Within r2SCAN+D3(BJ), ordered In0.25Ga0.75Te0.375Se0.625 in No. 156 is found to have a hole conductivity effective mass (directional harmonic mean) of 0.279 m₀.
Within LDA, ordered Hf0.25Zr0.75O2 in No. 12 is found to have a formation energy per atom of -3.95 eV/atom.
Experimentally, TiN (Fm-3m) has a volume of 9.51 Å³/atom (diffraction). Within revTPSS, δ-titanium mononitride is found to have a volume per atom of 9.5 A^3/atom.
ordered Ge1.5Si1.5N4 in No. 5 (-4.5% uniaxial strain along [001]) was studied in PET-OMat-S (machine-learned potential), where its volume per atom equals 10.5 A^3/atom.